Crystal; Space group; System; expt.; Theory; Remark; Formation enthalpy [eV/atom]
In2GaAsSb2; Imm2; -; -; PBEsol; doubtful: it includes the strain energy of another functional's geometry; -0.10
MnFeP2Te6; R3; sheet, 1 layer; -; LDA; doubtful: it includes the strain energy of another functional's geometry; 0.12
MoAlB MAB phase; -; -; formation enthalpy -132 kJ/mol (layered orthorhombic MoAlB, ceramic, 298 K, thermal analysis and calorimetry with literature data for MoB and Al); vdW-DF; doubtful: it includes the strain energy of another functional's geometry; -0.37
GeSb2Te4 (GST124); R3m, #160; sheet, 1 layer; -; r²SCAN+rVV10; -; -0.06